Calculated properties

crystal	space group	functional	remark	magnetic moment [μB per atom]	lab value
hcp elemental gadolinium	-	r2SCAN+rVV10	-	7.9	saturation moment per atom 7.55 μB (magnetization)
BaHo2CuO5	Pnma	r2SCAN+rVV10	in its own antiferromagnetic order; 4f moments left out	0.0	-
SrFe12O19	P63/mmc	revPBE+D3	D3 may have made this false	0.6	saturation moment per atom 0.631 μB (hexaferrite)
hexagonal Al1 Ce3	P63/mmc, hexagonal	HSEsol	-	1.0	-
cubic K1 O6 Os2	Fd-3m, cubic	vdW-DF3-opt2	-	0.0	-
cubic Gd1 Pd3	Pm-3m, cubic	DFT-r2SCAN	in its own antiferromagnetic order	0.0	saturation moment per atom 1.75 μB (cubic AuCu3 type, 1.8 K, isothermal magnetisation)
orthorhombic molybdenum(III) bromide (MoBr3)	Pmmn, orthorhombic	r2SCANh	in its own antiferromagnetic order	0.0	-
orthorhombic O18 Pb2 Se5 V3	Pnma, orthorhombic	LAK	in its own antiferromagnetic order	0.0	-
hcp Tm	P63/mmc	vdW-DF-cx	4f moments left out	0.0	saturation moment per atom 7.14 μB
filled skutterudite LaRu4P12	-	r2SCAN0	-	0.0	-
L21 Ni2HfAl	-	revTPSS	-	0.0	-
tetragonal Au2 Hf1	I4/mmm, tetragonal	HSE06+D3	-	0.1	-
Th7Rh3	P63mc	MS2	-	0.0	-
inverse spinel cobalt ferrite	Imma, orthorhombic	RPBE	-	0.4	CoFe2O4 (spinel, Fd-3m): saturation moment per atom 0.529 μB (0 K)
millerite (nickel sulphide)	R3m, rhombohedral	BEEF-vdW	-	0.0	-
orthorhombic samarium orthochromite	-	HSEsol	in its own antiferromagnetic order; 4f moments left out	0.0	-
hexagonal Mn2 Mo3 O8	P63mc, hexagonal	r2SCAN0	-	0.0	-
spinel zinc thiochromite	-	HSEsol	-	0.9	saturation moment per atom 0.8571 μB (single crystal, in a saturating field, 1.5 K, pulsed-field magnetisation)
L12 CrPt3	Pm-3m, cubic	LAK	in its own antiferromagnetic order	0.0	saturation moment per atom 0.545 μB (Cu3Au type, 0 K, ordered state)
C15 GdPt2	-	DFT-HSE06	in its own antiferromagnetic order	0.0	net moment 2.33 μB/atom (roughly, by magnetic measurements)
cubic Hf1 Rh3	Pm-3m, cubic	r2SCAN+D4	-	0.0	-
cubic ferrous aluminate (FeAl2O4)	Fd-3m, cubic	vdW-DF3-opt2	in its own antiferromagnetic order	0.0	-
θ-triiron carbide	-	DFT-HSE06	-	2.1	saturation moment per atom 1.2 μB (cementite, 291 K, average per Fe atom at 18 C)
MnBr2	P-3m1	DFT-PBE	in its own antiferromagnetic order	0.0	-